DFT results

Q: What does DFT (PBE) give for HfGe5N8 (I-4) (remark: doubtful)?
A: The hole effective mass (harmonic mean over directions) is 1.106 m_0.

Q: What does optB88-vdW give for 1T-titanium diselenide?
A: The mean atomic volume is 22.7 Å^3/atom.
When it is measured, the volume is 21.80 Å³/atom (diffraction).

Task: estimate the PBE+U result for V8NiMn3O16 (Cm).
Answer: a 10.64 Å, lattice parameter b 6.091 Å, unit-cell parameter c 10.61 Å and β (conventional cell) 109.7 °

Task: estimate the PET-OMat-S (machine-learned potential) result for lead zirconate (PbZrO3) (Amm2) (+1% uniaxial strain along [010]).
Answer: mean atomic volume 15.0 Å^3/atom
As measured, unstrained PbZrO3 (Amm2) has a volume of 14.36 Å³/atom (diffraction).